First-principles data

## iridium trifluoride (IrF3) (space group R-3c), at 600 K
r²SCAN results
phonon thermal conductivity: 11 W/m·K
isotopically pure κph: 11 W/m·K
κ_lat (grain size 100 nm): 8.5 W/m·K
lattice thermal diffusivity αL: 3.5 mm²/s
CV per unit volume: 3.22 MJ/(m³ K)
heat-capacity-weighted mean anharmonic linewidth relative to frequency (%): 4.8

## BaF3 (space group Pmmn)
r²SCAN results
average frequency weighted by the Ba partial VDOS: 101 cm^-1
average frequency weighted by the F partial VDOS: 206 cm^-1

## VCaLiF6 (space group P312)
r2SCAN+U results
remark: without LO-TO splitting
highest-frequency Γ mode without LO–TO splitting: 543 cm^-1

## Mn3K2Cl8 (space group C2/m), at 300 K
r2SCAN+U+rVV10 results
third- to second-order force ratio F3/F2 in percent at classical thermal displacements: 26
percentage of the inverse lifetime of heat-carrying phonons due to four-phonon collisions: 9
Wigner coherence term as a percentage of total κL: 23

## cadmium hydroxychloride (Cd(OH)Cl) (space group P63mc), p-type carriers
r2SCAN with spin–orbit coupling results
peak τ-scaled power factor σS²/τ at 300 K: 45 ×10¹⁰ W/(m K² s)
peak τ-scaled power factor σS²/τ at 600 K: 65 ×10¹⁰ W/(m K² s)
peak τ-scaled power factor σS²/τ at 900 K: 70 ×10¹⁰ W/(m K² s)

## anticotunnite lithium sulfide
r²SCAN results
root-mean-square displacement of Li along one axis at 0 K: 0.095 Å
root-mean-square displacement of S along one axis at 0 K: 0.056 Å

## olivine-type SnCa2S4, mobile electrons
r2SCAN with spin–orbit coupling results
Seebeck coefficient (1e+18 cm⁻³ doping, 600 K): -664 μV K⁻¹
Seebeck coefficient (1e+19 cm⁻³ doping, 600 K): -466 μV K⁻¹
Seebeck coefficient (1e+20 cm⁻³ doping, 600 K): -269 μV K⁻¹
Seebeck coefficient (1e+21 cm⁻³ doping, 600 K): -86 μV K⁻¹

## AlGaZnTe4 (space group I-4)
r2SCAN+rVV10 results
root-mean-square displacement of Zn along one axis at 298 K: 0.123 Å
root-mean-square displacement of Ga along one axis at 298 K: 0.114 Å
root-mean-square displacement of Al along one axis at 298 K: 0.109 Å
root-mean-square displacement of Te along one axis at 298 K: 0.108 Å

## La2SiO5 (space group P21/c)
r²SCAN results
frequency of the highest polar LO mode: 1024 cm^-1

## Ni2LiP2 (space group I4/mmm)
r²SCAN results
V/N: 12.7 Å3/atom
measured: volume = 13.04 Å³/atom (diffraction)

## VAgRb2Se4 (space group Fddd)
r2SCAN+rVV10 results
square root of the a-axis mean-square displacement of V at 298 K: 0.103 Å
u_rms(V) along b at 298 K: 0.131 Å
root-mean-square displacement of vanadium along the c axis at 298 K: 0.131 Å
square root of the a-axis mean-square displacement of Se at 298 K: 0.132 Å
u_rms(Se) along b at 298 K: 0.163 Å
root-mean-square displacement of selenium along the c axis at 298 K: 0.158 Å

## MnMg3S4 (space group P2/c), at 600 K
r²SCAN results
κL ∥ a (within one 100 nm grain): 2.1 W/m·K
b-axis lattice thermal conductivity of a single 100 nm grain: 2.1 W/m·K
c-axis κph within one 100 nm crystallite: 2.2 W/m·K